Calculated properties

| formula | space group | method | remark | predicted energy of the 5d–4f luminescence of Ce³⁺ [eV] |
|---|---|---|---|---|
| orthorhombic CaRaSiO4 | No. 62 | an estimate of Ce³⁺'s light (PBEsol ΔSCF and a learned potential's force constants, scaled to measurement) | - | 2.93 |
| cubic GdNaRb2H6 | No. 225 | an estimate of Ce³⁺'s light (r²SCAN+U ΔSCF and a learned potential's force constants, scaled to measurement) | - | 1.90 |
| monoclinic W2CaSrO8 | No. 12 | an estimate of Ce³⁺'s light (r²SCAN+U ΔSCF and a learned potential's force constants, scaled to measurement) | - | 3.19 |
| monoclinic Al2SrLi4N4 | No. 14 | an estimate of Ce³⁺'s light (PBEsol ΔSCF and a learned potential's force constants, scaled to measurement) | - | 1.67 |
| orthorhombic Gd3KO2NBr3 | No. 69 | an estimate of Ce³⁺'s light (PBEsol ΔSCF and a learned potential's force constants, scaled to measurement) | - | 2.11 |
| orthorhombic AlY3O6 | No. 36 | an estimate of Ce³⁺'s light (r²SCAN+U ΔSCF and a learned potential's force constants, scaled to measurement) | - | 2.66 |
| monoclinic ZnCaSrLiPN4 | No. 4 | an estimate of Ce³⁺'s light (r²SCAN+U ΔSCF and a learned potential's force constants, scaled to measurement) | in a strongly distorted host | 1.27 |
| monoclinic AlSrLiN2 | No. 14 | an estimate of Ce³⁺'s light (PBEsol ΔSCF and a learned potential's force constants, scaled to measurement) | - | 1.84 |
| triclinic Lu2SCl4 | No. 2 | an estimate of Ce³⁺'s light (r²SCAN+U ΔSCF and a learned potential's force constants, scaled to measurement) | - | 3.03 |
| γ-yttrium disilicate | - | an estimate of Ce³⁺'s light (r²SCAN+U ΔSCF and a learned potential's force constants, scaled to measurement) | - | 3.36 |
| triclinic Mg3Gd4CaLi4Si4O16F8 | No. 1 | an estimate of Ce³⁺'s light (r²SCAN+U ΔSCF and a learned potential's force constants, scaled to measurement) | - | 2.32 |
| orthorhombic CaGeN2 | No. 29 | an estimate of Ce³⁺'s light (r²SCAN+U ΔSCF and a learned potential's force constants, scaled to measurement) | - | 2.09 |
| Rb2GdLuO4 | P2/m | an estimate of Ce³⁺'s light (PBEsol ΔSCF and a learned potential's force constants, scaled to measurement) | - | 2.04 |
| CaAl2SiO6 | C2 | an estimate of Ce³⁺'s light (r²SCAN+U ΔSCF and a learned potential's force constants, scaled to measurement) | - | 3.24 |
| tetragonal Ba2SrH4(CN2) | No. 127 | an estimate of Ce³⁺'s light (PBEsol ΔSCF and a learned potential's force constants, scaled to measurement) | - | 1.41 |
| sodalite-type Al6Sr4O12Se | - | an estimate of Ce³⁺'s light (r²SCAN+U ΔSCF and a learned potential's force constants, scaled to measurement) | - | 3.66 |